Computed values

We ran PBE+D3(BJ) on a nanosheet of monoclinic TiSnS4 in C2/m (1 ML) (remark: doubtful: the gap is so narrow that the bands may be crossed or inverted) and found that its theoretical bandgap is 0.0 eV.
We ran r²SCAN on tetragonal RhAl3 in P4/mmm and found that its density of states within about 0.2 eV of the Fermi energy is 0.358 states/eV per atom and its average v_F is 7.507 10⁵ m/s.
When the (11-20) surface of SnC in P3m1 (5.3 Å film) is calculated with GGA-PBEsol, the average nearest-neighbor distance is 1.882 Å, the extent of the slab's atomic coordinates along the surface normal is 4.098 Å and the shortest nearest-neighbor distance is 1.308 Å.
We ran rVV10 on a neutral Li interstitial in Ge2SbAlTe5 in P3m1 (36-atom cell, from the pure elements) and found that its formation energy is -0.9 eV.
When the (110) monoclinic AuCu2Sn3 surface in C2/m (12.4 Å thick) is calculated with GGA-PBEsol, the surface formation energy is 0.9 J/m^2.
When a neutral vacant Si site (site 1 of 7) in monoclinic Sn2GeSi7 in Cm (30 atoms/cell) is calculated with r²SCAN (remark: doubtful: a label or description may not fit the structure that was computed), the average outward displacement of the defect's nearest neighbors is -0.481 Å.
When a neutral vacant Mg site (site 1 of 6) in trigonal MgAg in P3m1 (Mg-rich case, periodic cell with 48 atoms) is calculated with GGA-PBE (remark: doubtful: it includes the strain energy of another functional's geometry), the formation energy is 0.8 eV.
When the (0001) surface of hexagonal LaCl3 in P63/m (8.8 Å film) is calculated with HSE, the theoretical direct band gap is 5.831 eV. Experiment gives bulk LaCl3 (P63/m) an optical gap of 6.53 eV (10 K, luminescence excitation spectrum).